Formula; Symmetry; System; Functional; Remark; Highest zone-center phonon [cm⁻¹]; experiment
monoclinic HfSi2O6; C2; -; DFT-PBEsol; without LO-TO splitting; 1081; -
α-Bi2Se3; -; -; r²SCAN+rVV10; without LO-TO splitting; 183; highest zone-centre phonon = 174.5 cm⁻¹ (single crystal, Raman scattering)
hexagonal La2O2S; -; +1.2% biaxial strain in the (11-20) plane; optB88-vdW; "doubtful: the differences between the cells may be largely numerical noise or rounding; without LO-TO splitting"; 404; -
tetragonal Pd-Ag compound Pd3Ag; I4/mmm; -; DFT-PBEsol; without LO-TO splitting; 217; -
cubic lithium oxide (Li2O); Pn-3m; -; DFT (r2SCAN); without LO-TO splitting; 751; Li2O (antifluorite, Fm-3m): highest zone-centre phonon = 520 cm⁻¹ (powder, Raman spectroscopy)
BN; -; sheet; DFT-PBE; without LO-TO splitting; 1341; -
half-Heusler NbCoSn; -; +1.5% biaxial strain in the (001) plane; DFT-PBEsol; without LO-TO splitting; 250; -
trigonal Te; P3221; +1.6% uniaxial strain along [11-20], other dimensions held; PBEsol+D3; without LO-TO splitting; 125; unstrained Te (trigonal, P3121): highest zone-centre phonon = 140 cm⁻¹ (300 K, Raman scattering)